1. LaMo2Ru2Si2 [Cmmm]: r2SCAN meta-GGA formation energy per atom -0.43 eV atom⁻¹
2. Zn11Y3 [Immm, orthorhombic]: r2SCAN+rVV10 formation energy per atom -0.38 eV atom⁻¹
3. SnCuHoCl6 [P3, trigonal]: r2SCAN meta-GGA formation energy per atom -1.65 eV atom⁻¹
4. ThGaAl [P-6m2]: r2SCAN+rVV10 formation energy per atom -0.64 eV atom⁻¹
5. cubic NbC: DFT (PBE) formation energy per atom -0.54 eV atom⁻¹ [experimental value: formation enthalpy -139.8 kJ/mol (fcc, 298 K)]
6. Hg4Mg6Sr5P10 [C2/m, monoclinic]: r2SCAN meta-GGA formation energy per atom -0.89 eV atom⁻¹
7. OsLi4H6 [R-3c, rhombohedral]: r2SCAN meta-GGA formation energy per atom -0.48 eV atom⁻¹
8. rock-salt GeSe [Fm-3m]: r2SCAN+D4 formation energy per atom -0.15 eV atom⁻¹ [experimental value: GeSe (Pnma): formation enthalpy -50.3 kJ/mol (298.15 K, fluorine combustion calorimetry)]
9. Ga2ZnTe4 [I-42m, tetragonal]: r2SCAN meta-GGA formation energy per atom -0.46 eV atom⁻¹
10. WSb2O6 [P21]: r2SCAN meta-GGA formation energy per atom -1.83 eV atom⁻¹
11. D019 SnFe3 [P63/mmc, hexagonal]: r2SCAN meta-GGA formation energy per atom 0.06 eV atom⁻¹
12. CrVO4-type GaPO4 [Cmcm]: r2SCAN meta-GGA formation energy per atom -2.28 eV atom⁻¹ [experimental value: GaPO4 (trigonal, P3121): formation enthalpy -1413 kJ/mol]
13. ZrSc3 [P63/mmc, hexagonal]: DFT (PBEsol) formation energy per atom 0.01 eV atom⁻¹
14. LaGe5 [Immm, orthorhombic]: r2SCAN meta-GGA formation energy per atom -0.27 eV atom⁻¹
15. La2CN3Br [Cmmm, orthorhombic]: r2SCAN meta-GGA formation energy per atom -1.52 eV atom⁻¹
16. In4CdRb2As [P4mm, tetragonal]: DFT (PBEsol) formation energy per atom -0.20 eV atom⁻¹
17. Zn2La [Imma, orthorhombic]: r2SCAN meta-GGA formation energy per atom -0.40 eV atom⁻¹ [experimental value: formation enthalpy -101 kJ/mol, or -0.349 eV per atom (give or take 0.061, at 298 K, by solution calorimetry in tin)]
18. InReTi2 [Fm-3m, cubic]: r2SCAN meta-GGA formation energy per atom -0.28 eV atom⁻¹
19. NaSi2N3 [Cmc21, orthorhombic]: r2SCAN+rVV10 formation energy per atom -1.27 eV atom⁻¹
20. NaCl-type KBr: optB86b-vdW formation energy per atom -1.82 eV atom⁻¹ [experimental value: formation enthalpy -392.1 kJ/mol (298 K, thermochemical tables)]
21. InF3 [Imma, orthorhombic]: r2SCAN meta-GGA formation energy per atom -2.80 eV atom⁻¹ [experimental value: InF3 (R-3c): formation enthalpy -1189 kJ/mol]
22. CaZnAsO5H [P212121, orthorhombic]: r2SCAN+rVV10 formation energy per atom -2.02 eV atom⁻¹
23. CsBrF4 [Immm]: r2SCAN+rVV10 formation energy per atom -1.80 eV atom⁻¹
24. ω-Zr [P6/mmm, hexagonal]: r2SCAN meta-GGA formation energy per atom 0.00 eV atom⁻¹